DFT results

Task: estimate the r2SCAN+rVV10 result for LiW$_3$Te$_3$ [#176].
Answer: E$_{form}$ -0.23 eV atom⁻¹

Task: estimate the r2SCAN+rVV10 result for In$_4$S$_5$ [#12].
Answer: E$_{form}$ -0.68 eV atom⁻¹

Task: estimate the DD-RSH-CAM result for BeSi$_2$S [#160].
Answer: computed band-gap energy 1.26 eV

Q: What does vdW-DF-cx give for Hg$_4$Zn [#139]?
A: The crystallographic density D$_x$ is 13.11 g/cm³, the energy relative to competing phases is 74 meV/atom and the electronic density of states at the Fermi level N(E$_F$) is 0.29 per eV per atom.

Q: What does r2SCAN+rVV10 give for TmMgAgAs$_2$ [#156]?
A: The compression modulus is 80 GPa.

Q: What does r²SCAN give for Cu$_2$Be$_7$SnTe$_{10}$ (001) [#113] (remark: may be polar)?
A: The γ$_{surf}$ is 0.52 J m-2.

Task: estimate the r2SCAN+rVV10 result for monoclinic dysprosium oxide [#12].
Answer: volume per atom 13.5 Å³ per atom
In the lab, Dy2O3 (Ia-3) shows a volume of 15.01 Å³/atom (diffraction).

Q: What does HSE give for InAl$_4$N$_5$ [#36] (temperature: 300, grain: 20)?
A: The c-axis lattice thermal conductivity at 300 K from the Boltzmann transport equation with HSE06 is 79.84 W/(m·K).

Q: What does r²SCAN give for Co$_2$Al$_2$Si (01$\bar{1}$1) [#164] (non-spin-polarized)?
A: The electron work function is 4.58 eV.

Task: estimate the r²SCAN result for LaNiPO [#129].
Answer: computed band-gap energy 0.00 eV
Experiment gives it a band gap of 0 eV (ZrCuSiAs type, a metal, no gap).

Q: What does HSE06+D3 give for Zn(NO2)F3 [P63/m]?
A: The computed E$_g$ (direct) is 4.92 eV, the crystallographic density D$_x$ is 3.05 g/cm³ and the energy relative to competing phases is 96 meV/atom.

Q: What does r²SCAN give for CaOs$_3$B$_2$ [#191]?
A: The crystallographic density D$_x$ is 13.15 g/cm³, the energy relative to competing phases is 148 meV/atom, the cohesive energy (E$_{coh}$) is 6.62 eV atom⁻¹ and the electronic density of states at the Fermi level N(E$_F$) is 0.78 per eV per atom.